Calculated properties

According to DFT-r2SCAN, MgCuFeF6 (space group P321, #150) has a largest atomic spin magnetic moment of 4.150 μ_B.
According to DFT-r2SCAN, MnCoGe2O6 (space group C2/c, #15) has a largest atomic spin magnetic moment of 4.560 μ_B.
According to DFT-r2SCAN, Ti2V6AgO13 (space group P1) has a largest atomic spin magnetic moment of 2.290 μ_B.
At the PBE+U level, K2EuZnSb2 (space group Pmc2_1, #26) shows a largest atomic spin magnetic moment of 6.740 μ_B.
At the DFT-r2SCAN level, Li2Mn3GaO8 (space group P2/c, #13) shows a largest atomic spin magnetic moment of 3.770 μ_B.
At the AM05 level, Sc5FeN6 (space group P-3m1) shows a largest atomic spin magnetic moment of 0.942 μ_B.
According to DFT-PBE, NaMnAs (space group P4/nmm, #129) (+2.4% equibiaxial strain in (110), other strain components zero) has a largest atomic spin magnetic moment of 3.365 μ_B. Experimentally, unstrained NaMnAs (PbFCl type, P4/nmm) has an ordered moment of 4.01 μB (for Mn, extrapolated to 0 K).
According to HSE03, NiAs2O6 (space group P-31m, #162) has a largest atomic spin magnetic moment of 1.766 μ_B. Experimentally, it has an ordered moment of 2.11 μB (for Ni).
According to DFT-PBEsol, a freestanding sheet of NiClI (-1% equibiaxial in-plane strain) has a largest atomic spin magnetic moment of 1.307 μ_B, a strain energy of 1.776 meV atom⁻¹ and a mean in-plane 2D stress (positive = tensile) of -0.612 N/m.
According to DFT-r2SCAN, Sr3ScNiO6 (space group R-3c, #167) has a largest atomic spin magnetic moment of 1.000 μ_B.
According to DFT-r2SCAN, MnP-type iron arsenide (space group Pnma, #62) has a largest atomic spin magnetic moment of 1.893 μ_B. In the lab, FeAs (Pnma) shows an ordered moment of 0.5 μB (orthorhombic MnP-type, powder, for Fe, 12 K, neutron diffraction).
According to PBE+U, SrFeCrF7 (space group C2/c, #15) has a largest atomic spin magnetic moment of 3.770 μ_B.